Calculated properties

Formula	Symmetry	Functional	Result	experiment
NaHf2N3	P-3m1	r²SCAN	theoretical minimum vertical gap between the valence and conduction bands 3.04 eV	-
Li4Bi3SbSe8	R-3m	r²SCAN	theoretical minimum vertical gap between the valence and conduction bands 1.79 eV	-
Na$_5$Fe$_4$As$_5$O$_{24}$Se	I-4c2	HSE	theoretical minimum vertical gap between the valence and conduction bands 3.75 eV; theoretical energy gap including spin-orbit interaction 3.75 eV	-
BaHfN2	P4/nmm	HSE	theoretical minimum vertical gap between the valence and conduction bands 2.28 eV; theoretical energy gap including spin-orbit interaction 2.18 eV	smallest direct gap = 2.18 eV (298 K, diffuse reflectance), band gap = 2.17 eV (polycrystal, optical absorption edge)
HgY$_2$Se$_4$	Fd-3m	r²SCAN+rVV10	theoretical minimum vertical gap between the valence and conduction bands 0.22 eV	-
MgCu$_2$GeO$_4$	Pc	HSE	theoretical minimum vertical gap between the valence and conduction bands 1.71 eV; theoretical energy gap including spin-orbit interaction 1.48 eV	-
V$_3$IrO$_9$	P-6c2	r²SCAN	theoretical minimum vertical gap between the valence and conduction bands 1.28 eV	-
ScSbS$_3$	P2$_1$/m	HSE	theoretical minimum vertical gap between the valence and conduction bands 1.71 eV; theoretical energy gap including spin-orbit interaction 1.31 eV	-
Sc$_2$Mg$_2$O$_5$	Cmcm	HSE	theoretical minimum vertical gap between the valence and conduction bands 5.68 eV	-
NaAcTeSe	R3m	HSE	theoretical minimum vertical gap between the valence and conduction bands 3.19 eV; theoretical energy gap including spin-orbit interaction 2.35 eV	-
γ-Ge$_3$N$_4$	Fd-3m	r²SCAN	theoretical minimum vertical gap between the valence and conduction bands 2.66 eV	-
Sr$_4$Sb$_2$Te	I-42d	HSE	theoretical minimum vertical gap between the valence and conduction bands 2.00 eV; theoretical energy gap including spin-orbit interaction 1.77 eV	-
CuAc$_2$O$_4$	I4/mmm	r²SCAN	theoretical minimum vertical gap between the valence and conduction bands 0.12 eV	-
aluminate sodalite WAl$_6$Sr$_4$O$_{16}$	I-43m	HSE	theoretical minimum vertical gap between the valence and conduction bands 5.22 eV	-
In$_4$ZnCdLi$_4$Se$_4$S$_6$	P2$_1$/m	HSE	theoretical minimum vertical gap between the valence and conduction bands 2.43 eV	-
ScHgAgCaO$_4$	P2/m	HSE	theoretical minimum vertical gap between the valence and conduction bands 3.16 eV; theoretical energy gap including spin-orbit interaction 3.03 eV	-
magnesite (MgCO$_3$)	R-3c	HSE	theoretical minimum vertical gap between the valence and conduction bands 7.77 eV; density 3.00 g/cm³; energy above the convex hull of competing phases -124 meV per atom	density = 3.037 g/cm³ (magnesite)
FeS$_2$C$_2$N$_2$	C2/m	HSE	theoretical minimum vertical gap between the valence and conduction bands 2.97 eV	-
CaGd2ThS6	Pmn21	HSE	theoretical minimum vertical gap between the valence and conduction bands 1.59 eV	-
MgPtO$_4$H$_2$	P4$_2$/m	HSE	theoretical minimum vertical gap between the valence and conduction bands 2.71 eV	-
famatinite-type In3GaAs4	I-42m	HSE	theoretical minimum vertical gap between the valence and conduction bands 0.53 eV; theoretical energy gap including spin-orbit interaction 0.40 eV	In3GaAs4 (alloy, F-43m): band gap = 0.57 eV (13 K, photoluminescence)
LiCaMgSiN3	C2/m	HSE	theoretical minimum vertical gap between the valence and conduction bands 4.63 eV	-
Mo$_3$V$_2$O$_{12}$	P2$_1$/c	HSE	theoretical minimum vertical gap between the valence and conduction bands 2.45 eV; theoretical energy gap including spin-orbit interaction 2.45 eV	-
BeKN	Cmce	HSE	theoretical minimum vertical gap between the valence and conduction bands 2.75 eV	-